Simulation summary

We ran HSE06@PBE on SnSi$_{3}$O$_{8}$ in C2/m, no. 12 and found that its calculated band gap is 5.36 eV.

We ran HSE06@PBE on GeSi$_{5}$N$_{8}$ in R$\bar{3}$m, no. 166 (1.5 GPa) and found that its calculated E$_{g}$^dir is 3.658 eV.

When NbTi$_{2}$ZrO$_{8}$ in P$\bar{1}$, no. 2 is calculated with SevenNet-0 (machine-learned potential), the bulk modulus B is 196 GPa.

When Zr$_{2}$SrBaO$_{6}$ in Fm$\bar{3}$m, no. 225 is calculated with TPSS, the calculated band gap is 3.44 eV.

We ran PBE on ScOH in Fddd, no. 70 and found that its calculated band gap is 1.67 eV.

We ran LDA on Ta$_{6}$CN$_{2}$ in P312, no. 149 (-1.2% [0001] uniaxial strain) and found that its cell volume per atom is 13.0 A^3/atom.

We ran PBEsol on CuPtMnCo$_{2}$Al$_{5}$ in Pm, no. 6 and found that its heat of formation is -0.53 eV atom⁻¹.

When Nb$_{4}$CN$_{3}$ in Pmm2, no. 25 (6 GPa) is calculated with PBEsol, the density of states within about 0.2 eV of the Fermi energy is 0.380 states/eV per atom.

When MgZnO2 in P3m1 (at 2.5 GPa) is calculated with PBEsol, the cell volume per atom is 11.6 A^3/atom.

Experiment gives unstrained SrCoO3 (Pm-3m) a volume of 11.23 Å³/atom (diffraction). We ran PBE on cubic perovskite strontium cobaltite (-2.4% biaxial strain parallel to (001)) and found that its cell volume per atom is 11.1 A^3/atom.

When SnHf$_{2}$Pb$_{3}$O$_{9}$ in P3m1, no. 156 is calculated with HSE06@PBE, the calculated E$_{g}$^dir is 4.160 eV.

We ran PET-OMAD-S (machine-learned potential) on PbK$_{4}$Te$_{3}$ in I4/mcm, no. 140 and found that its cell volume per atom is 35.4 A^3/atom.

We ran MACE-MPA-0 (machine-learned potential) on an isolated sheet of CGT (under an in-plane biaxial strain of -1.2%) and found that its strain energy per atom is 2.587 meV/atom and its mean normal membrane stress (tension positive) is -0.851 N/m.

We ran SCAN on rubidium aluminate in Fd$\bar{3}$m, no. 227 and found that its calculated band gap is 4.01 eV.

When alpha-Zr in P63/mmc is calculated with PBE (remark: without LO-TO splitting), the ω$_{max}$(Γ) is 149 cm-1.

We ran vdW-DF on BiScLi$_{2}$S$_{4}$ in C2/m, no. 12 and found that its directionally averaged hole effective mass (harmonic mean) is 0.749 m0.

When w-boron nitride is calculated with non-SCC DFTB (tight binding), the directionally averaged hole effective mass (harmonic mean) is 0.801 m0.

When AlAg$_{2}$Co$_{2}$As in P3m1, no. 156 (+4.5% [0001] uniaxial strain) is calculated with PBEsol, the density of states within about 0.2 eV of the Fermi energy is 0.679 states/eV per atom and the largest atomic spin magnetic moment is 0.000 Bohr magnetons.

In the lab, unstrained WSe2 (P63/mmc) shows a static permittivity of 16 (in the basal plane). When 2H-tungsten diselenide in P6$_{3}$/mmc, no. 194 (+3.6% biaxial strain parallel to (0001)) is calculated with PBE+D3(BJ) (remark: doubtful), the ε(0) is 13.8.

We ran PBE+D3(BJ) on TiSnS3Te in P3m1 (remark: doubtful) and found that its density of states within about 0.2 eV of the Fermi energy is 0.195 states/eV per atom.

When Ta2MoVC4 in R-3m (+1% biaxial strain in the (0001) plane) is calculated with PBEsol, the cell volume per atom is 10.4 A^3/atom.

When Be$_{3}$GaPBi$_{2}$ in P$\bar{6}$m2, no. 187 is calculated with PBE, the heat of formation is 0.20 eV atom⁻¹.

We ran HSE06@PBE on Tl$_{3}$AsS$_{3}$ in R3m, no. 160 (-1% biaxial strain parallel to (11$\bar{2}$0)) and found that its calculated band gap is 1.20 eV.

We ran PET-OMat-S (machine-learned potential) on AlCdAuSc in F$\bar{4}$3m, no. 216 and found that its cell volume per atom is 19.1 A^3/atom.

We ran r2SCAN on hexagonal ReB2 in P63/mmc (at 8 GPa) and found that its relative volume change is -2.153 %.

We ran SevenNet-0 (machine-learned potential) on Au$_{2}$Zr in I4/mmm, no. 139 and found that its cell volume per atom is 19.3 A^3/atom.

We ran LDA on SnCo in Pm$\bar{3}$m, no. 221 and found that its cell volume per atom is 14.6 A^3/atom.

Experimentally, unstrained ZnS (phase not stated) has a hole mass of 0.59 m_e. When 6H-zinc sulphide (-1.5% biaxial strain parallel to (0001)) is calculated with GLLB-SC, the directionally averaged hole effective mass (harmonic mean) is 0.475 m0.

When SnSiSSe$_{3}$ in P3m1, no. 156 is calculated with PBE, the calculated band gap is 0.49 eV.

We ran PBE on Cd$_{2}$SSe in P$\bar{4}$m2, no. 115 (-1% [100] uniaxial strain) (remark: without LO-TO splitting) and found that its ω$_{max}$(Γ) is 238 cm-1.

When SnSi$_{4}$C$_{3}$Ge$_{2}$ in R3m, no. 160 (6 GPa) is calculated with LDA, the cell length a is 3.393 Å, the length of lattice vector c is 43.19 Å, the density is 4.771 g/cm^3, the avg. NN distance r$_{NN}$ is 1.993 Å, the shortest Si–neighbor distance in the first coordination shell is 1.842 Å and the distance from Si to its farthest first-shell neighbor is 2.285 Å.

When SnAl$_{2}$PbO$_{6}$ in I$\bar{4}$2m, no. 121 (10 GPa) is calculated with PBE, the cell volume per atom is 10.3 A^3/atom.